DFT results

* indium phosphide (F-43m): RPBE unit cell dimension a 6.017 angstrom [experiment: a = 5.87 Å (300 K)]
* wurtzite GaN containing 20.8 at.% scandium relative to total cations, zero external stress, random alloy modelled by one Ga$_{38}$Sc$_{10}$N$_{48}$ SQS: r²SCAN a-axis length 3.256 angstrom, cell parameter c 5.211 angstrom
* rock-salt MgO with 4 Be for Mg in 16 formula units, one quasi-random cell, (001) film at +1% biaxial strain, space group P1, pseudocubic axes a ≤ b: GGA-PBEsol (remark: not checked against measurements) unit-cell dimension a 4.205 angstrom, unit-cell dimension b 4.210 angstrom, unit-cell edge length c 4.167 angstrom, volume per formula unit 18.42 Å^3, maximum lattice angle deviation from 90° 1.5 °
* Ba$_{3}$Zr$_{2}$O$_{7}$ member of the Ruddlesden-Popper homologous series, (001) film at -2% biaxial strain, space group Ccce, the ideal Ruddlesden-Popper cell's axes a ≤ b: LDA (remark: not checked against measurements) unit-cell dimension a 4.066 angstrom, unit-cell dimension b 4.066 angstrom, unit-cell edge length c 21.897 angstrom, volume per formula unit 181.03 Å^3, mean interoctahedral B–X–B bond angle 168.3 °
* La-doped zinc-blende Al$_{0.83}$Sc$_{0.17}$N (2.08% of cations replaced), zero external stress, random alloy modelled by one Al$_{39}$Sc$_{8}$LaN$_{48}$ SQS: r²SCAN (remark: not checked against measurements) a-axis length 4.478 angstrom
* wurtzite AlN containing 25 at.% scandium relative to total cations, (0001)-oriented film at +1% biaxial strain, single Al$_{36}$Sc$_{12}$N$_{48}$ special quasirandom structure: r²SCAN (remark: not checked against measurements) a-axis length 3.255 angstrom, cell parameter c 4.958 angstrom
* Be/Si co-substituted wurtzite AlN with cation-site fractions of 25% Be and 25% Si, zero external stress, random alloy modelled by one Al$_{24}$Be$_{12}$Si$_{12}$N$_{48}$ SQS: r2SCAN+rVV10 (remark: not checked against measurements) a-axis length 3.000 angstrom, cell parameter c 4.826 angstrom
* SrAg (Pnma), cell edges ordered b < c < a: r²SCAN unit cell dimension a 16.667 angstrom, unit cell dimension b 4.772 angstrom, cell parameter along the c axis 6.357 angstrom [experiment: a = 16.558, b = 4.788, c = 6.385 Å (diffraction, on the paper's own axes)]
* HfO$_{2}$:Ti (Pca2₁, Ti on 6.25% of cation sites), (001)-oriented film at +1% biaxial strain, single Hf$_{30}$Ti$_{2}$O$_{64}$ special quasirandom structure: r2SCAN+rVV10 (remark: not checked against measurements) a-axis length 5.274 angstrom, cell length b 5.048 angstrom, cell parameter c 5.005 angstrom
* Y,V-codoped polar orthorhombic ZrO$_{2}$ (Pca2₁) with 9.38% Y and 9.38% V on the cation sites, zero external stress, random alloy modelled by one Zr$_{26}$Y$_{3}$V$_{3}$O$_{64}$ SQS: r2SCAN+rVV10 (remark: not checked against measurements; the polar phase is strongly distorted) a-axis length 5.328 angstrom, cell length b 5.059 angstrom, cell parameter c 5.103 angstrom
* Lu$_{4}$NiGa$_{12}$ (Im-3m): r²SCAN unit cell dimension a 8.393 angstrom
* perovskite SrTiO3 with 1 Y for Ti and 1 Ta for Ti in 4 formula units, lowest arrangement found, stress-free, space group P1, pseudocubic axes a ≤ b ≤ c: GGA-PBEsol (remark: not checked against measurements) unit-cell dimension a 3.997 angstrom, unit-cell dimension b 4.017 angstrom, unit-cell edge length c 4.030 angstrom, volume per formula unit 64.70 Å^3, mean interoctahedral B–X–B bond angle 159.7 °, maximum lattice angle deviation from 90° 0.2 °
* Ruddlesden-Popper Ca2TiO4, stress-free, space group Pbca, the ideal Ruddlesden-Popper cell's axes a ≤ b: r2SCAN+rVV10 unit-cell dimension a 3.802 angstrom, unit-cell dimension b 3.802 angstrom, unit-cell edge length c 11.886 angstrom, volume per formula unit 85.90 Å^3
* CsCu$_{4}$S$_{3}$ (P4/mmm): r²SCAN unit cell dimension a 3.943 angstrom, cell parameter along the c axis 9.705 angstrom [experiment: a = 3.975, c = 9.689 Å]
* wurtzite ZnO containing 16.7 at.% magnesium relative to total cations, (0001)-oriented film at 0% biaxial strain, single Zn$_{40}$Mg$_{8}$O$_{48}$ special quasirandom structure: r²SCAN (remark: not checked against measurements) a-axis length 3.241 angstrom, cell parameter c 5.195 angstrom
* L21 Pd$_{2}$ZrAl: r²SCAN (remark: the lattice has imaginary phonons at 295 K in one or more functionals) unit cell dimension a 6.423 angstrom [experiment: a = 6.394 Å (polycrystal, powder X-ray diffraction)]
* inverse perovskite Sc$_{3}$InN: r²SCAN unit cell dimension a 4.455 angstrom [experiment: a = 4.45 Å (powder)]
* alloy Cu$_{0.833}$Ni$_{0.167}$ with atoms randomly distributed on an fcc lattice: r²SCAN cell parameter a 3.555 angstrom, mean d(Cu-Cu) 2.518 angstrom, average Cu-Ni bond length 2.506 angstrom, mean d(Ni-Ni) 2.486 angstrom
* B-substituted Al$_{0.67}$Sc$_{0.33}$N in the layered hexagonal phase, kept flat, with B at 12.5% cation-site occupancy, zero external stress, random alloy modelled by one Al$_{26}$Sc$_{16}$B$_{6}$N$_{48}$ SQS: GGA-PBEsol (remark: not checked against measurements) a-axis length 3.367 angstrom, cell parameter c 4.408 angstrom
* wurtzite AlN:O with 6.25% anion-site substitution and 2.08% of cation sites vacant for charge compensation, Al$_{47}$N$_{45}$O$_{3}$ cell, film with (0001) orientation at +3% equibiaxial strain: LDA (remark: not checked against measurements) a-axis length 3.182 angstrom, cell parameter c 4.828 angstrom
* B-substituted GaN in the layered hexagonal phase, kept flat, with B at 8.33% cation-site occupancy, lattice-matched in plane to wurtzite (0001), biaxially strained by -1%, one SQS supercell (Ga$_{44}$B$_{4}$N$_{48}$): r2SCAN+rVV10 (remark: not checked against measurements) a-axis length 3.094 angstrom, cell parameter c 5.331 angstrom
* Lu-substituted AlN in the layered hexagonal phase, kept flat, with Lu at 33.3% cation-site occupancy, lattice-matched in plane to wurtzite (0001), biaxially strained by -2%, one SQS supercell (Al$_{32}$Lu$_{16}$N$_{48}$): r²SCAN (remark: not checked against measurements) a-axis length 3.249 angstrom, cell parameter c 4.953 angstrom
* polar orthorhombic (Pca21) Hf0.5Zr0.5O2 with Ge on 3.12% of the cation sites and Ti on 3.12% of the cation sites, stress-free, one quasi-random Hf15Zr15GeTiO64 cell: r2SCAN+rVV10 (remark: not checked against measurements) a-axis length 5.260 angstrom, cell length b 5.020 angstrom, cell parameter c 5.050 angstrom
* oxygen-deficient wurtzite ZnO (2.08% of O sites vacant, no charge compensation), Zn$_{48}$O$_{47}$ cell at its equilibrium lattice parameters: r²SCAN (remark: not checked against measurements) a-axis length 3.225 angstrom, cell parameter c 5.197 angstrom
* LiMg$_{2}$Ga (Fm-3m): GGA-PBEsol unit cell dimension a 6.611 angstrom [experiment: a = 6.569 Å (diffraction)]
* rock-salt AlN co-doped with 8.33 at.% Ca and 8.33 at.% Ge (cation basis), zero external stress, random alloy modelled by one Al$_{40}$Ca$_{4}$Ge$_{4}$N$_{48}$ SQS: r²SCAN (remark: not checked against measurements) a-axis length 4.130 angstrom
* Al-substituted rutile TiO$_{2}$ (16-f.u. supercell, 2 Al_Ti, 1 oxygen vacancy), lowest-energy ordering sampled, (101) thin film, 50% of the misfit with MoO$_{2}$ accommodated elastically, P1 structure, undistorted rutile axes: LDA (remark: not checked against measurements; the rutile cell can't hold a distortion that may lower it; for one orientation of the dopants) unit-cell dimension a 4.554 angstrom, unit-cell dimension b 4.675 angstrom, unit-cell edge length c 2.895 angstrom, volume per formula unit 30.81 Å^3, maximum lattice angle deviation from 90° 1.7 °
* Lu$_{4}$Ni$_{13}$C$_{4}$ (Cmmm), lattice parameters ordered b > a > c: r²SCAN unit cell dimension a 11.555 angstrom, unit cell dimension b 11.824 angstrom, cell parameter along the c axis 3.789 angstrom
* Be-substituted rutile TiO$_{2}$ (16-f.u. supercell, 1 Be_Ti, 1 oxygen vacancy), lowest in energy of the arrangements tried, relaxed to σ$_{ij}$ = 0, P1 space group, indexed on the ideal rutile cell with a ≤ b: r2SCAN+rVV10 (remark: not checked against measurements; the rutile cell is partly reconstructed; the rutile cell can't hold a distortion that may lower it) unit-cell dimension a 4.578 angstrom, unit-cell dimension b 4.640 angstrom, unit-cell edge length c 2.938 angstrom, volume per formula unit 31.20 Å^3, maximum lattice angle deviation from 90° 0.8 °
* Zn/Hf co-substituted wurtzite AlN with cation-site fractions of 8.33% Zn and 8.33% Hf, (0001)-oriented film at +3% biaxial strain, single Al$_{40}$Zn$_{4}$Hf$_{4}$N$_{48}$ special quasirandom structure: r²SCAN (remark: not checked against measurements) a-axis length 3.261 angstrom, cell parameter c 4.900 angstrom
* Mg/Ti co-substituted wurtzite GaN with cation-site fractions of 12.5% Mg and 12.5% Ti, zero external stress, random alloy modelled by one Ga$_{36}$Mg$_{6}$Ti$_{6}$N$_{48}$ SQS: r2SCAN+rVV10 (remark: not checked against measurements) a-axis length 3.218 angstrom, cell parameter c 5.171 angstrom
* B-substituted AlN in the layered hexagonal phase, kept flat, with B at 16.7% cation-site occupancy, lattice-matched in plane to wurtzite (0001), biaxially strained by +3%, one SQS supercell (Al$_{40}$B$_{8}$N$_{48}$): GGA-PBEsol (remark: not checked against measurements) a-axis length 3.116 angstrom, cell parameter c 4.525 angstrom